DFT results

r2SCAN meta-GGA run on IrIn3 in Pnma finished: net moment = 0.00 μB per atom
r2SCAN meta-GGA run on delafossite CuFeO₂ in R3̄m finished: calculated least direct gap = 0.76 eV
r2SCAN meta-GGA run on NaB2F7 in Cm finished: volume = 14.4 Å³ per atom
r2SCAN meta-GGA run on intermetallic TaNiPt in P2₁/m finished: density = 16.40 g/cm³, energy above competing phases = 22 meV/atom, cohesive energy = 6.66 eV/atom, states at Fermi level = 0.37 per eV per atom
HSE06 with spin-orbit coupling run on IrPSe in P213 finished: calculated band gap = 2.22 eV
DD-r2SCANH with spin-orbit coupling run on LiGe₂N₃ in Cmc2₁ finished: calculated band gap = 5.07 eV [measured: band gap = 3.9 eV (powder, diffuse reflectance)]
DFT (PBE) run on neptunium osmium silicide NpOs₂Si₂ in I4/mmm finished: largest atomic moment = 3.38 μB, magnetisation = 0.47 T, size of the spin polarisation at Fermi level = 29 %, lead of parallel spins over the best other order = 6 meV per magnetic atom
r2SCAN+U run on lithium silver chromium fluoride LiAgCrF₆ in C2 finished: density = 4.36 g/cm³, energy above competing phases = -6 meV/atom
HSEsol run on lithium barium indium phosphide LiBaInP₂ in I4̄m2 finished: calculated band gap = 1.07 eV
r2SCAN+rVV10 run on palladium platinum iodide PdPt₂I₆ in P1̄ finished: energy of formation = -0.18 eV per atom
DFT (PBE) run on cesium indium sulfide CsInS₂ in I4/mcm finished: energy of formation = -0.92 eV per atom
r2SCAN+rVV10 run on iron osmium fluoride FeOsF₆ in P1̄ finished: volume = 12.2 Å³ per atom
RPBE run on epsilon-TiH2 in I4/mmm, compare: elements finished: volume in RPBE = 7.34 Å³ per atom, formation energy in RPBE = -0.395 eV per atom [measured: volume = 7.25 Å³/atom (diffraction), formation enthalpy = -144.3 kJ/mol (298.15 K)]
DFT (PBE) run on sodium niobium boride Na₂Nb₃B₁₂ in R3̄m finished: energy of formation = -0.33 eV per atom
r2SCAN+rVV10 run on Tl₂CuMnFeS₄ in P4₂22 finished: net moment = 0.00 μB per atom
r2SCAN+rVV10 run on potassium iron technetium sulfide KFe₂TcS₄ in Cm (remark: the magnetic order is undecided) finished: largest atomic moment = 2.69 μB, magnetisation = 0.00 T